Computed values

At the PBEsol level, FeMo2 in #164 (P-3m1 ordering, 50% unlike pairs) shows a unit-cell parameter a of 4.347 Å, a cell parameter along the c axis of 5.151 Å, a D_calc of 9.760 g/cc and an average distance from each atom to its closest neighbor of 2.575 Å.

According to PBE, AuLaO6Ti2 in #123 has an electron effective mass of 0.42 mₑ.

At the LDA level, copper indium selenide in #141 shows a theoretical band-gap energy of 0.00 eV. Experimentally, CuInSe2 (phase not stated) has a band gap of 1.04 eV (direct, p-type).

At the PBEsol level, AlGaIn2P4 in #115 (biaxially strained by +0.5% in the (001) plane) shows an electron effective mass of 0.12 mₑ.

At the PBEsol level, four-layer hexagonal barium ruthenium trioxide (biaxially strained by -1.5% in the (0001) plane) shows an atomic volume of 13.0 Å3/atom. As measured, unstrained BaRuO3 (R-3m) has a volume of 13.78 Å³/atom (diffraction).

According to CHGNet 0.3.0 (machine-learned potential), berlinite (AlPO4) in P3121 (+1.5% uniaxial strain along [11-20]) has an atomic volume of 14.2 Å3/atom. Measurements on unstrained AlPO4 (P3121) find a volume of 12.89 Å³/atom (diffraction).

According to PBEsol, AsSb3Se3 in #160 has a D_calc of 5.505 g/cc, an average distance from each atom to its closest neighbor of 2.478 Å, a unit-cell parameter a of 10.41 Å, a cell parameter along the c axis of 6.525 Å and an average Sb-site bond length (14 nearest neighbors) of 3.715 Å.

According to r²SCAN, KO8Rb2V in #121 has an atomic volume of 15.3 Å3/atom.

According to PBE, CGe2Pb2Sn in #156 has a ΔE_f of 0.71 eV/atom.

At the non-SCC DFTB+LJ (tight binding) level, 3R-moly disulfide in #160 (biaxially strained by +1% in the (0001) plane) shows a directionally averaged hole effective mass (harmonic mean) of 0.605 mₑ. In the lab, unstrained MoS2 (2H, P63/mmc) shows a hole mass of 0.8 m_e (in the basal plane, 20 K, ARPES).

According to MACE-MPA-0 (machine-learned potential), InGaSbAs in R3m has an atomic volume of 29.7 Å3/atom.

According to PET-OMAD-S (machine-learned potential), Ge2N8Si3Sn in #6 ((001) in-plane biaxial strain of +3.6%, no out-of-plane cell relaxation) has a strain-induced change in total energy of 33.28 meV/atom and an average in-plane normal stress (+ tensile, − compressive) of 12.15 GPa.

At the AM05 level, As4Fe4KSr in #12 shows a density of electronic states g(E) within roughly 0.2 eV on either side of the Fermi level of 0.826 states/eV per atom.

According to LDA, BInN3Sc in #156 has a directionally averaged hole effective mass (harmonic mean) of 0.637 mₑ.

According to revPBE, rock-salt titanium(III) nitride in #225 has a ΔE_f of -1.80 eV/atom. In the lab, TiN (Fm-3m) shows a formation enthalpy of -337.86 kJ/mol (298 K).

According to PET-OMat-S (machine-learned potential), Ge2IrTi in #31 has a bulk modulus K of 140 GPa.

At the PBE level, CuLiPd2 in #225 (remark: doubtful) shows a density of electronic states g(E) within roughly 0.2 eV on either side of the Fermi level of 0.425 states/eV per atom and an average band velocity magnitude at E_F of 2.744 10⁵ m/s.

According to PET-OMat-S+D3(BJ) (machine-learned potential), Mg3SSeTe in #156 has an atomic volume of 26.7 Å3/atom.

At the PBE level, A15 AsV3 shows a minimum optical phonon frequency ω_min at the Γ point (imaginary modes negative) of 144.5 cm-1.

According to LDA, a sheet of InB2N3 (+3% uniaxial strain in its plane, at right angles to a shortest lattice vector) has an ionisation energy of 5.51 eV.

According to PBE, cobalt monoaluminide in #166 (C2/m ordered phase) has a cell parameter along the c axis of 13.13 Å, a D_calc of 5.739 g/cc and an average distance from each atom to its closest neighbor of 2.500 Å. When CoAl (Pm-3m) is measured, the density is 6.04 g/cm³.

At the PBEsol level, KBiSn2O6 in P4/mmm shows a D_calc of 7.294 g/cc and a unit-cell parameter a of 4.045 Å.

According to PBEsol, Ag3O3Sb in #161 has an atomic volume of 14.4 Å3/atom.

At the LDA level, fluorite-type nickel disilicide shows a density of electronic states g(E) within roughly 0.2 eV on either side of the Fermi level of 0.293 states/eV per atom, an average band velocity magnitude at E_F of 6.700 10⁵ m/s, a Voigt–Reuss–Hill shear modulus of 54.33 GPa, an E_VRH of 146.8 GPa, an elastic tensor component C11 of 206.4 GPa and an elastic tensor component C12 of 143.6 GPa.

According to LDA, Ge5N8Si in #6 has an electron effective mass of 0.32 mₑ.

According to r²SCAN, Al2B2Se7Sr in #155 has a ΔE_f of -0.75 eV/atom.

According to MS2, diindium monoxide in #224 has a density of electronic states g(E) within roughly 0.2 eV on either side of the Fermi level of 0.452 states/eV per atom.

According to PBE0@PBE, a sheet of NaInI4 has an electron affinity (EA) of 4.19 eV.

According to LDA, Cl2INa in #166 (remark: doubtful) has a minimum optical phonon frequency ω_min at the Γ point (imaginary modes negative) of -25.36 cm-1.

According to PET-OMat-S (machine-learned potential), NbO6Sr2Ti in #123 ([110]–[001] shear strain: +4.5%) has a strain-induced change in total energy of 6.482 meV/atom and a τ_shear of 3.541 GPa.

According to LDA, AlAsNP in #160 (remark: without LO-TO splitting) has an ω_max(Γ) of 662 cm-1.

According to PBEsol, Al2GaInO6 in #146 has a ΔE_f of -2.44 eV/atom.